First-principles data

vdW-DF3-opt2 predicts that TlOCl (space group Pmmn) has a cell volume per atom of 21 Å^3/atom. r²SCAN gives Hg2WTe2O8 (space group P-1) a cell volume per atom of 19 Å^3/atom. r2SCAN+rVV10 gives SrSb2 (strontium antimonide) (space group P21/m) a cell volume per atom of 32 Å^3/atom. r²SCAN gives LiRh4AlGe2 (lithium rhodium aluminum germanide) (space group P4/mmm) a cell volume per atom of 13 Å^3/atom. r²SCAN gives antiperovskite Cr3GaN (space group Pm-3m) (no spin) a cell volume per atom of 11 Å^3/atom. vdW-DF3-opt2 predicts that SnAsTe (space group P-3m1) has a cell volume per atom of 29 Å^3/atom. r²SCAN predicts that ScMoC2 (scandium molybdenum carbide) (space group R3m) has a cell volume per atom of 11 Å^3/atom. r2SCAN+rVV10 predicts that Pb2AcF7 (lead actinium fluoride) (space group R3m) has a cell volume per atom of 16 Å^3/atom. r²SCAN predicts that Na2TaNbS4 (space group Pmma) has a cell volume per atom of 18 Å^3/atom. r²SCAN predicts that Cs3H(SH)2 (space group C2) has a cell volume per atom of 28 Å^3/atom. r2SCAN+rVV10 predicts that Cs2S2O5 (space group P21/m) has a cell volume per atom of 20 Å^3/atom. r²SCAN predicts that La6CdIn (space group R32) has a cell volume per atom of 33 Å^3/atom. r²SCAN gives LiSb2 (lithium antimonide) (space group P4/mbm) a cell volume per atom of 24 Å^3/atom. r²SCAN gives MgScAlO4 (magnesium scandium aluminum oxide) (space group R3m) a cell volume per atom of 11 Å^3/atom. PBE+D3 predicts that SbOF (space group P21/c) has a cell volume per atom of 17 Å^3/atom. In experiments on SbOF (Pnma), the volume is 16.62 Å³/atom (diffraction). r²SCAN predicts that Li3AgAl4Te8 (lithium silver aluminum telluride) (space group P-4) has a cell volume per atom of 30 Å^3/atom.